First-principles data

In the lab, ZrW2O8 (P213) shows a C12 of 75.5 GPa (0 K, resonant ultrasound) and a C44 of 29.4 GPa (0 K, resonant ultrasound). With DFT-r2SCAN, we obtain for zirconium tungstate (ZrW₂O₈) [No. 198] an isotropic modulus of elasticity E of 87.6 GPa, an isotropic transverse contraction ratio of 0.354, an elastic stiffness constant C12 of 71.8 GPa, an elastic stiffness constant C13 of 71.8 GPa, an elastic stiffness constant C44 of 27.2 GPa and an elastic stiffness constant C66 of 27.2 GPa.
When Ti (P63/mmc) is measured, the Young's modulus is 103 GPa (298 K, wire), the C12 is 92 GPa (hcp alpha, single crystal, ultrasonic), the C13 is 69 GPa (hcp, single crystal, 298 K), the C44 is 46.7 GPa (hcp) and the C66 is 35 GPa (hcp). Calculations on alpha-titanium with DFT-r2SCAN yield an isotropic modulus of elasticity E of 140 GPa, an elastic stiffness constant C12 of 86.7 GPa, an elastic stiffness constant C13 of 76.0 GPa, an elastic stiffness constant C44 of 52.1 GPa and an elastic stiffness constant C66 of 51.7 GPa.
Experimentally, ScB2 (P6/mmm) has a Young's modulus of 480 GPa (experiment quoted from Levchenko et al.). With DFT-r2SCAN, we obtain for AlB2-type scandium diboride [No. 191] an isotropic modulus of elasticity E of 454 GPa, an elastic stiffness constant C11 of 512 GPa, an elastic stiffness constant C12 of 46.5 GPa, an elastic stiffness constant C13 of 64.2 GPa, an elastic stiffness constant C33 of 398 GPa and an elastic stiffness constant C44 of 188 GPa.